Co₃Ni₅ (Pmm2, No. 25)
functional: WC
net magnetization: 1.03 Bohr magnetons per atom

SnNb2O6 (C2/c), -1.2% uniaxial strain along [100]
functional: DFT-r2SCAN
V/N: 12.9 Å³/atom
observed: unstrained SnNb2O6 (C2/c): volume = 12.87 Å³/atom (diffraction)

NbW₂Mo₈ (C2/m, No. 12), +1.2% isotropic strain within the (001) plane
functional: DFT-r2SCAN
cell length a: 13.22 Å
lattice parameter b: 4.534 Å
length of lattice vector c: 6.865 Å
mass per unit volume: 11.50 g/cc
average nearest-neighbor distance ⟨dNN⟩: 2.705 Å
minimum first-shell coordination distance d_min of Nb: 2.724 Å

AuPdNiGa (Pmmm)
functional: DFT-PBEsol
remark: doubtful: it relaxed to a cell whose proportions differ from the given one's by over 8%
speed of sound (shear waves, polycrystal): 2.324 km s⁻¹
θD from elastic constants: 322.7 K

MgHgGe2P4 (I-4)
functional: DFT-HSE06
computed lowest direct bandgap: 1.889 eV
median of the optical transition energies: 4.805 eV

Co₆PdFe (Pmm2, No. 25)
functional: DFT-PBEsol
V/N: 11.1 Å³/atom

MgHF (Pmn2₁, No. 31)
functional: TASK
photon energy at which the absorption coefficient reaches 10 μm⁻¹: 8.033 eV
reflectance at 589 nm: 3.260 %
refractive index at 589 nm: 1.441
extinction coefficient k at 589 nm: 0.000
refractive index at 193 nm: 1.602
extinction coefficient k at 193 nm: 0.000

Li₃CrO₃H₃ (R3, No. 146), fixed Li₃MoO₃H₃ cell
functional: DFT-HSE06
computed lowest direct bandgap: 3.240 eV
directionally averaged hole effective mass (harmonic mean): 3.300 m0

Ni5AgIn9 (P31m)
functional: MACE-MPA-0 (machine-learned potential)
bulk elastic modulus: 83 GPa

ordered CdS₀.₂₅Se₀.₅Te₀.₂₅ (Pmm2, No. 25), pressure: 2 GPa
functional: mBJ
directionally averaged hole effective mass (harmonic mean): 0.606 m0

TiCu₄Cd (F4̄3m, No. 216)
functional: DFT (LDA)
formation enthalpy: -0.08 eV/atom

WPd2NiGe2 (P-4m2)
functional: MGGAC
computed VBM–CBM gap: 0.00 eV

Co₅Al (P4/mmm, No. 123), fixed Pt₅Al cell
functional: HISS
net magnetization: 1.67 Bohr magnetons per atom

CrRuP (Pnma, No. 62), biaxially strained by +2.4% in the (001) plane, cell otherwise fixed
functional: SevenNet-l3i5 (machine-learned potential)
E(ε) − E(0): 13.50 meV/atom
mean in-plane stress σ∥ (positive = tensile): 6.442 GPa

Ag₂BiAsSe₄ (Imma, No. 74), pressure: 1 GPa
functional: SevenNet-l3i5 (machine-learned potential)
V/N: 23.3 Å³/atom

Sn₂TiS₄Se₂ (P3m1, No. 156)
functional: PET-MAD-S 1.6+D3(BJ) (machine-learned potential)
remark: without LO-TO splitting
maximum zone-center phonon frequency (no LO-TO splitting): 352 cm^-1